First-principles data

delafossite CuGaO2 (R-3m), +2% biaxial strain in the (0001) plane | GW (G0W0 from PBE) | theoretical Eg 2.06 eV; vs measured: unstrained CuGaO2 (R-3m): band gap = 2.55 eV (powder, optical absorption)
LiI (Pm-3m) | HSE06 | theoretical Eg 2.56 eV; vs measured: LiI (Fm-3m): band gap = 6.0 eV